Computed values

r²SCAN+rVV10 run on Sc5GeTe4 (I4/m), (310) surface finished: surface energy γ = 0.64 J/m^2
r²SCAN+U+rVV10 run on alpha-MnO₃Sr (P6₃/mmc, no. 194) finished: net magnetization = 0.00 Bohr magnetons per atom
r2SCAN meta-GGA run on In2BiP (I-42d), (001) surface finished: surface energy γ = 0.58 J/m^2
r2SCAN meta-GGA run on hexagonal As₂NiZr₂ (P6₃/mmc, no. 194), (112̄8) face, without spin polarization finished: work function = 3.85 eV
r2SCAN meta-GGA run on orthorhombic AsGaO₄ (Cmmm, no. 65) finished: calculated density = 6.06 g/cc, energy relative to the most stable decomposition products = 34 meV/atom, E_coh = 4.46 eV per atom [experiment: AsGaO4 (hexagonal, P3121): density 4.2 g/cm³]
r2SCAN meta-GGA run on orthorhombic CY₃ (Immm, no. 71) finished: γ (most stable face and termination) = 0.86 J/m^2, WF of the most easily formed facet in its most stable termination = 2.93 eV
r²SCAN, harmonic run on orthorhombic BeCd₂O₃ (Cmc2₁, no. 36) finished: min ω_opt(Γ) (r2SCAN, < 0 if imaginary) = 77 cm^-1, highest Γ-point phonon frequency without LO-TO splitting (r2SCAN) = 757 cm^-1, ω_min at cell-doubling q-points (r2SCAN, negative if imaginary) = 31 cm^-1, softest unstable phonon frequency calculated with the r2SCAN functional (negative, or 0 if there is none) = 0 cm^-1, highest r2SCAN phonon frequency = 823 cm^-1, mean phonon wavenumber at the r²SCAN level = 361 cm^-1
r2SCAN meta-GGA run on LiNbO3-type LiOsO3 (R3c) finished: formation energy from the elements = -1.53 eV per atom
r2SCAN meta-GGA run on trigonal Al₂IrO₆ (P321, no. 150) finished: formation energy from the elements = -2.09 eV per atom
HSE06 with spin-orbit coupling where it matters, at 300 K run on tetragonal Ba₂N₂Zn (I4/mmm, no. 139) finished: HSE06 density-of-states hole mass mdh = 0.91 mₑ
r²SCAN+rVV10 run on orthorhombic Ge₂Zr (Cmcm, no. 63), (131) face finished: work function = 4.37 eV
HSE06 hybrid DFT run on LiIn2PSe2 (Cc) finished: net magnetization = 0.00 Bohr magnetons per atom
r²SCAN+rVV10 run on trigonal NZr₆ (P3̄1m, no. 162), (213̄1) face finished: work function = 3.65 eV
r²SCAN+rVV10 run on monoclinic CoP₃Si₃ (P2₁, no. 4) finished: calculated density = 3.67 g/cc, energy relative to the most stable decomposition products = -19 meV/atom, E_coh = 4.63 eV per atom
r2SCAN meta-GGA run on ε-Co₃N, V in dilute solid solution finished: dilute heat of solution of V = -1.40 eV, solution energy of V referenced to its chemical potential at saturation = 1.31 eV, V impurity relaxation volume Ω_rel = 2.1 Å3
r²SCAN+rVV10 run on Rb2Ba6Sb5HO (I4/mcm), (001) surface finished: valence band maximum below the vacuum level = 2.06 eV
r2SCAN meta-GGA run on thortveitite-type As₂Mg₂O₇ (C2/m, no. 12) finished: average volume per atom = 11.8 Å³/atom [experiment: volume 11.77 Å³/atom (diffraction)]
r²SCAN+rVV10 run on rhombohedral ordered GeTe₀.₅S₀.₅ (R3m, no. 160) finished: formation energy from the elements = -0.09 eV per atom
r2SCAN meta-GGA run on LiNdTiO4 (P4/nmm) finished: ε∞ (r2SCAN) = 4.51
G0W0 with spin-orbit coupling run on Ag2HgSiTe2Se2 (C2) finished: calculated band gap Eg = 0.96 eV
HSE06 hybrid DFT run on BiGeTe3 (P-31m) finished: net magnetization = 0.00 Bohr magnetons per atom
r²SCAN+rVV10 run on rhombohedral Cu₅S₄ (R3m, no. 160) finished: calculated band gap Eg = 0.00 eV
r2SCAN meta-GGA run on rhombohedral Mg₁₇NiO₂₇Zn₉ (R3m, no. 160), (112̄3) face (remark: perhaps lowered by a distortion) finished: surface energy γ = 2.04 J/m^2
r2SCAN meta-GGA run on monoclinic B₂GdHO₅ (P2₁/c, no. 14) finished: bulk modulus B0 = 170 GPa